Calculated properties

When the (100) surface plane of tetragonal strontium palladium indium silicide SrPd2InSi (space group P4/nmm, tetragonal) (6.5 Å thick) is calculated with DFT-PBEsol, the surface energy is 0.98 J/m2.

In experiments on VFeCoGa (F-43m), a = 5.806 Å (polycrystal, 295 K, powder XRD). When cubic VFeCoGa intermetallic (space group F-43m, cubic) is calculated with DFT-r2SCAN (remark: doubtful), the lattice constant a is 5.707 Å.

We ran DFT (LDA) on an Al_{Sn} center in monoclinic hafnium tin antimonide Hf5SnSb2 (space group C2/c, monoclinic) (site fraction 1/4) (remark: doubtful: it includes the strain energy of another functional's geometry) and found that its substitution energy is -0.61 eV.

We ran MS-PBEl on MgZnAl (space group P-62m) (remark: doubtful: it includes the strain energy of another functional's geometry) and found that its energy of formation is -0.07 eV/atom.

When tetragonal zirconium titanium tantalum germanide ZrTi2TaGe2 (space group P4mm, tetragonal) is calculated with DFT-HSE06, the computed band gap is 0.00 eV.

In experiments on V2O5 (Pmmn), the formation enthalpy is -370.6 kcal/mol (298.15 K). When monoclinic vanadium oxide V2O5 (space group P21/c, monoclinic) is calculated with HSE06+D3(BJ) (remark: doubtful: it includes the strain energy of another functional's geometry), the energy of formation is -2.22 eV/atom.

When C substituting for N (next to 6 Mo) in TiMoAlN (space group P-3m1) (1 in 8) is calculated with r2SCAN+SOC, the density of states within about 0.4 eV of the Fermi level is 0.541 states/eV per atom.

When a Cr_{Si} center in trigonal titanium silicide TiSi2 (space group P3212, trigonal) (site fraction 1/18) is calculated with PET-OMat-S (machine-learned potential), the substitution energy is 1.39 eV.

We ran HISS on tetragonal Ba5Mg intermetallic (space group P4/mmm, tetragonal) and found that its computed band gap is 0.00 eV.

We ran DFT-HSE06 on monoclinic cadmium tantalum niobium oxide Cd2TaNbO7 (space group Cm, monoclinic) (remark: doubtful: it includes the strain energy of another functional's geometry) and found that its energy of mixing from Cd2Nb2O7 and Cd2Ta2O7 in the C2/m structure is 0.176 meV/atom.

When the (010) surface of Nb4Ni (space group Fmmm) (4.3 Å film) is calculated with DFT-r2SCAN, the density of states within about 0.2 eV of the Fermi level is 1.178 states/eV per atom.

We ran DFT-PBEsol on a Vac_{Al}^0 center (next to 4 Al and 4 Ti) in cubic TiRuAl2 intermetallic (space group F-43m, cubic) (32 atoms per supercell, pure elements as reference) (remark: doubtful) and found that its defect formation energy is 1.32 eV.

We ran DFT-HSE06 on tetragonal BaAu2GaAl intermetallic (space group I-4m2, tetragonal) and found that its density of states within about 0.2 eV of the Fermi level is 0.456 states/eV per atom.

When a Vac_{N}^0 center (next to 2 Al, 1 Ga and 1 In) in monoclinic indium gallium aluminum nitride In2Ga3Al2N7 (space group Cm, monoclinic) (42 atoms per supercell, pure elements as reference) is calculated with mBEEF (remark: doubtful: it includes the strain energy of another functional's geometry), the defect formation energy is 4.25 eV.

We ran PET-OMAD-S (machine-learned potential) on the (010) surface plane of orthorhombic rubidium beryllium chloride RbBeCl3 (space group Cmc21, orthorhombic) (6.9 Å thick) and found that its surface energy is 0.09 J/m2.

We ran DFT-r2SCAN on a neutral Sn vacancy in Cd3SnTe4 (space group I-42m) (32-atom cell) and found that its mean outward shift of the defect site's first shell of neighbours is -0.354 Å and its largest shift of a host atom is 0.354 Å.

Experiment gives bulk RuSi0.5Ge0.5 (alloy, P213) a band gap of 0.2 eV (electrical transport). When the (110) surface plane of cubic Ru2GeSi (space group Fm-3m, cubic) (6.3 Å thick) is calculated with DFT-HSE06, the computed band gap is 0.00 eV.

We ran DFT-HSE06 on the (100) surface plane of orthorhombic tungsten boride W2B3 (space group Imm2, orthorhombic) (9.1 Å thick) and found that its density of states within about 0.2 eV of the Fermi level is 0.225 states/eV per atom.

When the (110) surface plane of monoclinic GeO2 (space group C2/m, monoclinic) (11.3 Å thick) is calculated with DFT (LDA), the electron affinity is 5.69 eV.

We ran r2SCAN+rVV10 on Fe substituting for In in La3InO6 (space group Cmc21) (1 in 4) and found that its net spin moment of the cell is 5 μB and its largest spin moment on one atom is 3.769 μB.

When the (11-20) surface plane of trigonal In3PSb2 (space group P-3m1, trigonal) (4.0 Å thick) is calculated with HISS (remark: doubtful: it includes the strain energy of another functional's geometry), the surface energy is 0.19 J/m2.

When a Vac_{Zr}^0 center (site 1 of 2) in tetragonal zirconium palladium antimonide Zr3Pd4Sb4 (space group I-42m, tetragonal) (calculated in a cell of 33 atoms) is calculated with DFT-HSE06, the computed widest gap near the Fermi level is 0.338 eV and the computed gap between filled and empty levels is 0.000 eV.

When a neutral Se-on-S antisite (site 3 of 4) in CdZn5S4Se2 (space group Pm) (24-atom cell, from the pure elements) is calculated with DFT (LDA) (remark: doubtful: it includes the strain energy of another functional's geometry), the defect formation energy is 0.42 eV.

We ran DFT-PBEsol on monoclinic Cs3RbAg2Bi2 intermetallic (space group Pm, monoclinic) and found that its shear modulus (Hill average) is 5.54 GPa, its Young's modulus (Hill average) is 14.71 GPa and its Poisson's ratio (Hill average) is 0.327.

When the (100) surface of Sc5SiSe4 (space group I4/m) (8.6 Å film) is calculated with HSEsol (remark: doubtful), the work function is 3.04 eV.

We ran DFT-r2SCAN on the (100) surface plane of monoclinic scandium manganese gallium carbide Sc2Mn2Ga2C (space group C2/m, monoclinic) (4.3 Å thick) and found that its mean distance to the nearest neighbour is 2.255 Å, its distance between the film's outermost nuclei is 3.747 Å and its shortest distance between two atoms is 2.001 Å.

When a free-standing 2D crystal of trigonal zirconium tin sulfide ZrSn2S6 (space group P-31m, trigonal) (layer number N = 1) is calculated with rVV10, the mean electron mass is 0.37 m_e.

When AuBiTe3 (space group Cmc21) is calculated with PBE0-1/3, the computed band gap is 1.44 eV.

In experiments on undoped In2O3 (corundum (α), R-3c), the optical gap is 3.7 eV. When a Rh_{In} center in rhombohedral In2O3 (site fraction 1/12) is calculated with r2SCAN+rVV10, the computed widest gap near the Fermi level is 0.971 eV and the computed gap between filled and empty levels is 0.548 eV.

We ran MS-PBEl on LuIr3B2 (space group P6/mmm) and found that its density of states within about 0.4 eV of the Fermi level is 0.307 states/eV per atom.

When the (110) surface plane of tetragonal InGaAsSb (space group P4mm, tetragonal) (10.8 Å thick) is calculated with DFT-PBEsol, the surface energy is 0.27 J/m2.

We ran DFT-r2SCAN on Pd substituting for In in Nb3In (space group Pm-3n) (1 in 8) and found that its density of states within about 0.4 eV of the Fermi level is 1.183 states/eV per atom.